First-principles data

We ran LAK on YSc2AlN4 (yttrium scandium aluminum nitride) (space group #139) (uniaxial ε_[100] = +3%, ε⊥ = 0) and found that its CBM effective mass is 0.33 m₀.
We ran GFN1-xTB (tight binding) on MoSeS (space group #187) ((0001) in-plane biaxial strain of +1.5%, no out-of-plane cell relaxation) (remark: doubtful: it relaxed to a cell whose proportions differ from the given one's by over 8%) and found that its directional harmonic mean hole mass ⟨1/mh*⟩⁻¹ is 1.272 m₀, its strain energy is 4.524 meV/atom and its half-trace of the in-plane stress tensor (compression negative) is 2.454 GPa.
We ran SevenNet-l3i5 (machine-learned potential) on C54 TiSi2 (space group #70) (-3% isotropic strain within the (010) plane) and found that its atomic volume is 13.6 Å³ per atom. Experimentally, unstrained TiSi2 (Fddd) has a volume of 14.14 Å³/atom (diffraction).
We ran MACE-MPA-0 (machine-learned potential) on Hf2TaNiSi4 (hafnium tantalum nickel silicide) (space group #6) and found that its lowest optical phonon frequency at Γ (imaginary shown as negative) is 84.10 cm-1.